Calculated properties

In the lab, GaSe (R3m) shows a = 3.755, c = 23.91 Å (γ (3R)). In the lab, GaSe (hexagonal) shows a density of 5.03 g/cm³ (300 K).
Q: What does HSE06+D3 give for γ-gallium monoselenide (space group R3m)?
A: The lattice parameter a is 3.759 Å, the lattice constant c is 24.42 Å, the mass per unit volume is 4.958 g cm⁻³, the avg. NN distance rNN is 2.453 Å, the smallest first-neighbour distance of selenium is 2.457 Å and the longest center-to-vertex distance in the Se coordination polyhedron is 2.457 Å.

Experiment gives MgSiAs2 (I-42d) a = 5.908, c = 10.6 Å.
Q: What does HSE06 give for chalcopyrite magnesium silicon arsenide (space group I-42d)?
A: The lattice parameter a is 5.908 Å, the lattice constant c is 10.69 Å, the mass per unit volume is 3.599 g cm⁻³, the avg. NN distance rNN is 2.421 Å, the smallest first-neighbour distance of magnesium is 2.616 Å and the longest center-to-vertex distance in the Mg coordination polyhedron is 2.616 Å.

In experiments on MnAl6 (Cmcm), a = 7.552, b = 6.498, c = 8.87 Å (on the paper's own axes). In experiments on unstrained MnAl6 (Cmcm), the density is 3.307 g/cm³ (X-ray).
Q: What does r2SCAN give for orthorhombic MnAl6 (-0.8% strain applied along the [010] axis)?
A: The lattice parameter a is 7.487 Å, the length of lattice vector b is 6.353 Å, the lattice constant c is 8.761 Å, the mass per unit volume is 3.456 g cm⁻³, the avg. NN distance rNN is 2.476 Å and the smallest first-neighbour distance of manganese is 2.405 Å.

Q: What does r2SCAN+rVV10 give for HfPtS3Te (space group P3m1) (+3% uniaxial strain along [0001])?
A: The lattice parameter a is 3.688 Å, the lattice constant c is 11.97 Å, the mass per unit volume is 7.032 g cm⁻³, the avg. NN distance rNN is 2.531 Å, the smallest first-neighbour distance of hafnium is 2.546 Å and the longest center-to-vertex distance in the Hf coordination polyhedron is 2.563 Å.